Simulation summary

With HSE06, we obtain for monoclinic Sr₃SbAs (P2₁/c, #14) a calculated E_gap of 1.13 eV. With r2SCAN, we obtain for a (012)-oriented triclinic Zr₁₅MnO₃₂ surface (P1, #1) a surface formation energy of 1.21 J/m². With r2SCAN, we obtain for ZrTa3Si4 (Pm-3m) (no spin) a density ρ of 8.88 g/cm³, an E_coh per atom of 6.23 eV/atom and a density of states at the Fermi energy of 0.536 per eV per atom. Calculations on MoTe2 (P21/m) with r2SCAN+D4 yield a bulk modulus of 37 GPa. As measured, it has a bulk modulus of 24 GPa (1T' monoclinic, high-pressure XRD equation of state).